When AuLaO₃ in Ama2 is calculated with DFT-r2SCAN (remark: without LO-TO splitting), the ω_max(Γ) is 648 1/cm.
When LaNRh₂Si₂ in I4/mmm is calculated with DFT-HSE06 (remark: without LO-TO splitting), the ω_max(Γ) is 985 1/cm.
When open-framework Si (Si24) is calculated with SevenNet-l3i5 (machine-learned potential) (remark: without LO-TO splitting), the ω_max(Γ) is 444 1/cm. Experimentally, Si (diamond cubic, Fd-3m) has a highest zone-centre phonon of 520 cm⁻¹ (single crystal, micro-Raman).
We ran PET-MAD-S 1.6 (machine-learned potential) on PdTa₈ in I4/mmm (remark: without LO-TO splitting) and found that its ω_max(Γ) is 163 1/cm.